[HSE06] Ru₆CoSi₇ in P4/mmm, no. 123 (remark: without LO-TO splitting): highest optical phonon frequency at Γ = 501 cm⁻¹
[PBEsol] Sr₃Ir in P6₃22, no. 182 (remark: without LO-TO splitting): highest optical phonon frequency at Γ = 154 cm⁻¹
[SevenNet-0 (machine-learned potential)] MgZrNi₂Sb₂ in R3m, no. 160 (remark: without LO-TO splitting): highest optical phonon frequency at Γ = 217 cm⁻¹
[PBEsol] LaFe₂Pb in P6₃/mmc, no. 194 (remark: without LO-TO splitting): highest optical phonon frequency at Γ = 232 cm⁻¹
[vdW-DF-C09] Rb2SeI6 in Fm-3m (remark: without LO-TO splitting): highest optical phonon frequency at Γ = 185 cm⁻¹
[PET-OMat-S (machine-learned potential)] Mn₃Cu₂Mg₃ in Immm, no. 71 (remark: without LO-TO splitting): highest optical phonon frequency at Γ = 308 cm⁻¹
[PBEsol] ordered Ga₀.₅Al₀.₅As in Pmc2₁, no. 26 (remark: without LO-TO splitting): highest optical phonon frequency at Γ = 360 cm⁻¹
[PET-OMAD-S (machine-learned potential)] Sc₄LaZn in Pmma, no. 51 (remark: without LO-TO splitting): highest optical phonon frequency at Γ = 242 cm⁻¹
[MACE-MPA-0 (machine-learned potential)] ScLiO2 in P63/mmc (remark: without LO-TO splitting): highest optical phonon frequency at Γ = 893 cm⁻¹
[r2SCAN] ordered Mg₀.₅Zn₀.₅O in R3m, no. 160 (remark: without LO-TO splitting): highest optical phonon frequency at Γ = 630 cm⁻¹
[PET-OMat-S (machine-learned potential)] Ti5Co2 in C2/c (remark: without LO-TO splitting): highest optical phonon frequency at Γ = 321 cm⁻¹
[PBEsol] NaBaAs in P6̄2m, no. 189 (remark: without LO-TO splitting): highest optical phonon frequency at Γ = 188 cm⁻¹
[EAM (force field)] CoAg₅Al in I4mm, no. 107 (remark: without LO-TO splitting): highest optical phonon frequency at Γ = 248 cm⁻¹
[SevenNet-0 (machine-learned potential)] V4CoNi3Si4 in Pmm2 (remark: without LO-TO splitting): highest optical phonon frequency at Γ = 382 cm⁻¹
[SevenNet-l3i5+D3(BJ) (machine-learned potential)] K₄ThO₄ in C2/m, no. 12 (remark: without LO-TO splitting): highest optical phonon frequency at Γ = 475 cm⁻¹
[PBEsol] LuZnGe in P63/mmc (remark: without LO-TO splitting): highest optical phonon frequency at Γ = 267 cm⁻¹
[PBEsol] AgCuCdSiSe4 in I-4 (remark: without LO-TO splitting): highest optical phonon frequency at Γ = 395 cm⁻¹
[Stillinger-Weber (force field)] CdHgZnSe₃ in P3m1, no. 156 (remark: without LO-TO splitting): highest optical phonon frequency at Γ = 313 cm⁻¹
[SevenNet-0 (machine-learned potential)] ZrB₁₂ (zirconium dodecaboride) in Fm3̄m, no. 225 (remark: without LO-TO splitting): highest optical phonon frequency at Γ = 1089 cm⁻¹ [expt.: highest zone-centre phonon = 1090 cm⁻¹ (single crystal, polarised Raman scattering)]
[r2SCAN] CdHg₅S₅Se in P3m1, no. 156 (remark: without LO-TO splitting): highest optical phonon frequency at Γ = 285 cm⁻¹
[PBEsol] Hf₄FeIr₃ in I4/mmm, no. 139 (remark: without LO-TO splitting): highest optical phonon frequency at Γ = 180 cm⁻¹
[SevenNet-0 (machine-learned potential)] ZrFePt₄ in F4̄3m, no. 216 (remark: without LO-TO splitting): highest optical phonon frequency at Γ = 267 cm⁻¹
[PBEsol] NbZn₂In in P4/mmm, no. 123 (remark: without LO-TO splitting): highest optical phonon frequency at Γ = 233 cm⁻¹
[PET-OMat-S (machine-learned potential)] Ti₆Ga₂C in Fm3̄m, no. 225 (remark: without LO-TO splitting): highest optical phonon frequency at Γ = 610 cm⁻¹
[PBEsol] CuNb in Pm3̄m, no. 221 (remark: without LO-TO splitting): highest optical phonon frequency at Γ = 162 cm⁻¹
[r2SCAN] Ca₂CoPO₆ in Fm3̄m, no. 225 (remark: without LO-TO splitting): highest optical phonon frequency at Γ = 802 cm⁻¹
[rVV10] C₂Cl₁₆Si₆ in P1̄, no. 2 (remark: without LO-TO splitting): highest optical phonon frequency at Γ = 820 cm⁻¹
[SevenNet-0 (machine-learned potential)] PbZnTe2 in C2/m (remark: without LO-TO splitting): highest optical phonon frequency at Γ = 241 cm⁻¹
[SevenNet-l3i5 (machine-learned potential)] Sr₂PtNiO₆ in R3̄, no. 148 (remark: without LO-TO splitting): highest optical phonon frequency at Γ = 585 cm⁻¹
[vdW-DF2] CsSbTe₂ in R3m, no. 160 (remark: without LO-TO splitting): highest optical phonon frequency at Γ = 134 cm⁻¹
[PET-MAD-S 1.6 (machine-learned potential)] NaTaF₆ (sodium hexafluorotantalate) in R3̄m, no. 166 (remark: without LO-TO splitting): highest optical phonon frequency at Γ = 704 cm⁻¹
[PBEsol] La₄RuZn₃ in Pmm2, no. 25 (remark: without LO-TO splitting): highest optical phonon frequency at Γ = 181 cm⁻¹